(001) Y3Ni3Ga8 surface in Immm, spin polarisation off by PBEsol → work function 3.63 eV
(331) SrRh2 surface in Fd-3m by r2SCAN → work function 2.95 eV
La6TaO12 in R-3, (0001) surface by r2SCAN → work function 5.72 eV
TiV2C2 in Immm, (010) surface by r2SCAN → work function 4.02 eV
(121) Ag2Au3 surface in P4/m by PBEsol → work function 5.00 eV
(211) cubic V3Si surface by r2SCAN → work function 3.99 eV; vs lab value: V3Si (A15 (beta-tungsten structure), Pm-3n): work function = 4.4 eV ((001) face, previous measurement quoted)
(110) ZrTaN surface in P4/nmm by PBEsol → work function 3.84 eV
(103) CaPt2In7 surface in I4/mmm by r2SCAN+rVV10 → work function 3.59 eV
Ti3Zn2 in I4/mmm, (103) surface by r2SCAN → work function 3.81 eV
Re2Be in I4/mcm, (321) surface by r2SCAN → work function 4.63 eV
(131) V2Cr2C3 surface in Cmcm by r2SCAN → work function 4.25 eV
(010) Fe2Rh5Ge surface in Pbam by r2SCAN → work function 4.59 eV
(310) Sc2Au2Sn surface in P4/mbm by r2SCAN → work function 4.13 eV
(131) PrNiHg surface in Cmcm, spin polarisation off by r2SCAN → work function 3.31 eV
(10-11) Nb2Co3Ga surface in P6_3/mmc by r2SCAN → work function 3.96 eV
rock-salt ZrC in Fm-3m, (100) surface by r2SCAN → work function 4.10 eV; vs lab value: ZrC (Fm-3m): work function = 3.8 eV
(105) Ba2Cu6P5 surface in I4/mmm by r2SCAN → work function 4.21 eV
(102) TiMnPt2 surface in P4/mmm by r2SCAN → work function 4.38 eV
(118) TiGa2 surface in I4_1/amd by r2SCAN → work function 4.31 eV
(110) AuGa surface in Pnma by PBEsol → work function 4.47 eV
(210) MnGa4 surface in Pnnm by r2SCAN → work function 4.33 eV
(100) fluorite-type AuGa2 surface by r2SCAN → work function 4.62 eV
Ti2MnCu in Fm-3m, (111) surface, no spin by r2SCAN → work function 3.71 eV
(010) YAu3Ga2 surface in C2/m by r2SCAN → work function 4.33 eV